{"formula": "hcp elemental silver", "case": "-1.2% biaxial strain in the (0001) plane", "xc": "GFN1-xTB (tight binding)", "E_strain [meV per atom]": 2.627, "mean in-plane stress σ∥ (positive = tensile) [GPa]": -1.865}
{"formula": "Ba₃ZrTi₂O₉", "sg": "P4mm", "case": "+2.4% uniaxial strain along [100], other dimensions held", "xc": "PBEsol", "effective mass of electrons [m0]": 0.66}
{"formula": "ordered GaTe₀.₅Se₀.₅", "sg": "Pbcm", "xc": "PBEsol", "remark": "doubtful: it includes the strain energy of another functional's geometry", "energy relative to the Fmmm ordering [meV per atom]": -5.188}
{"formula": "CuCoAl₂", "sg": "Fm3̄m", "xc": "PBE", "electronic density of states near the Fermi level (within about 0.2 eV) [states/eV per atom]": 0.532, "mean magnitude of the group velocity on the Fermi surface [10⁵ m/s]": 5.431}
{"formula": "TaSn₄S₁₀", "sg": "P3̄m1", "xc": "LDA", "theoretical electronic band gap [eV]": 0.0}
{"formula": "Ga₂S₃ (gallium sesquisulfide)", "sg": "R3̄c", "case": "on the lattice of In2S3", "xc": "PBE", "average nearest-neighbor distance [Å]": 2.634, "mean Ga-site bond distance (CN = 6) [Å]": 2.643}
{"formula": "wurtzite zinc(II) sulfide", "case": "+3.6% shear strain between [11-20] and [1-100]", "experiment": "unstrained ZnS (2H, P63mc): band gap 3.91 eV (2 K, gap at Gamma)", "xc": "PBE0@PBE", "theoretical electronic band gap [eV]": 3.9}
{"formula": "GaAlN2", "sg": "R-3m", "xc": "PBEsol", "remark": "without LO-TO splitting", "highest-frequency Γ mode without LO–TO splitting [1/cm]": 683}
{"formula": "LuYAl2O6", "sg": "R32", "xc": "r2SCAN", "remark": "doubtful: it includes the strain energy of another functional's geometry", "formation energy from the elements [eV/atom]": -3.7}
{"formula": "VFeSb", "sg": "F4̄3m", "case": "on the lattice of NbFeSb", "xc": "r2SCAN", "theoretical electronic band gap [eV]": 0.6}
{"formula": "MnFe2O4", "sg": "F-43m", "case": "on the lattice of MnAl2O4", "experiment": "unstrained MnFe2O4 (spinel, Fd-3m): saturation moment per atom 0.641 μB (polycrystal, 4.1 K, quenched from 1150 C)", "xc": "HSE06", "magnetization M [μ_B/atom]": 0.3}
{"formula": "BaSrHfTiO₆", "sg": "F4̄3m", "case": "+1.2% biaxial strain in the (110) plane", "xc": "PBE", "theoretical minimum direct band gap [eV]": 2.351}
{"formula": "NiNbMo₂", "sg": "Fm3̄m", "case": "on the lattice of TiNbMo2", "xc": "r2SCAN", "remark": "doubtful", "mean magnitude of the group velocity on the Fermi surface [10⁵ m/s]": 2.151}
{"formula": "Hf3NbO8", "sg": "Pm-3m", "xc": "r2SCAN", "remark": "doubtful", "electronic density of states near the Fermi level (within about 0.4 eV) [states/eV per atom]": 0.332}
{"formula": "ZnSO₄ (anhydrous zinc sulfate)", "sg": "F4̄3m", "case": "at 3 GPa", "experiment": "ZnSO4 (Pnma) at ambient pressure: volume 11.48 Å³/atom (diffraction)", "xc": "PBE", "volume [Å³ per atom]": 19}
{"formula": "MnFePt", "sg": "Cm", "xc": "PBE", "volume [Å³ per atom]": 13}
{"formula": "BiRh₂CrO₆", "sg": "R3", "xc": "PBE+U", "formation energy from the elements [eV/atom]": -1.5}
{"formula": "Hf₃GeO₈", "sg": "Cm", "xc": "HSEsol", "theoretical electronic band gap [eV]": 4.6}
{"formula": "In₅AlP₆", "sg": "Pm", "xc": "SevenNet-0 (machine-learned potential)", "remark": "without LO-TO splitting", "highest-frequency Γ mode without LO–TO splitting [1/cm]": 367}
{"formula": "Mo3O", "sg": "P-31c", "case": "at 4.5 GPa", "xc": "PBEsol", "volume [Å³ per atom]": 13}
{"formula": "Li4Au3Cu3Ge2", "sg": "Cm", "xc": "PET-MAD-S 1.6 (machine-learned potential)", "volume [Å³ per atom]": 16}
{"formula": "MgMnF₄", "sg": "Cmmm", "xc": "PBE", "cell parameter a [Å]": 6.848, "b [Å]": 6.869, "cell parameter along the c axis [Å]": 3.205, "crystal density [g/cc]": 3.420, "average nearest-neighbor distance [Å]": 2.045, "d_min(Mg–first shell) [Å]": 2.008}
{"formula": "InGa₃Al₂P₆", "sg": "R3", "xc": "PET-MAD-S 1.6+D3(BJ) (machine-learned potential)", "remark": "without LO-TO splitting", "highest-frequency Γ mode without LO–TO splitting [1/cm]": 453}
{"formula": "Na₃SbAs₂Cl₂", "sg": "Fmm2", "case": "at 1.5 GPa", "xc": "r2SCAN", "electronic density of states near the Fermi level (within about 0.2 eV) [states/eV per atom]": 0.322}
{"formula": "PAsO₄", "sg": "Pnma", "case": "-1% biaxial strain in the (100) plane", "xc": "r2SCAN+D3(BJ)", "remark": "doubtful", "mh* (harmonic average over directions) [m0]": 3.488}
{"formula": "Mg2Si", "sg": "Fm-3m", "experiment": "smallest direct gap 2.17 eV", "xc": "PBE0@PBE", "theoretical minimum direct band gap [eV]": 3.154}
{"formula": "ordered Si₀.₅Ge₀.₅", "sg": "P6̄m2", "case": "+2% uniaxial strain along [11-20], other dimensions held", "xc": "GFN1-xTB (tight binding)", "E_strain [meV per atom]": 3.731, "σ (uniaxial, tension positive) [GPa]": 2.493}
{"formula": "ordered ZnS₀.₂₅Se₀.₇₅", "sg": "P6̄m2", "xc": "r2SCAN", "crystal density [g/cc]": 4.814, "average nearest-neighbor distance [Å]": 2.369, "cell parameter a [Å]": 4.076, "mean Zn-site bond distance (CN = 5) [Å]": 2.675}
{"formula": "RbKH₄N₂", "sg": "Pm", "case": "+1.5% uniaxial strain along [100], other dimensions held", "xc": "PBEsol", "theoretical minimum direct band gap [eV]": 2.278}
{"formula": "BaNbPt₄", "sg": "F4̄3m", "xc": "PBEsol", "electronic density of states near the Fermi level (within about 0.2 eV) [states/eV per atom]": 1.154}
{"formula": "alpha-moly disilicide", "case": "-1.5% biaxial strain in the (110) plane", "xc": "r2SCAN", "electronic density of states near the Fermi level (within about 0.2 eV) [states/eV per atom]": 0.069}
{"formula": "In₃B₅As₈", "sg": "Pm", "xc": "r2SCAN", "remark": "doubtful: it includes the strain energy of another functional's geometry", "formation energy from the elements [eV/atom]": 0.2}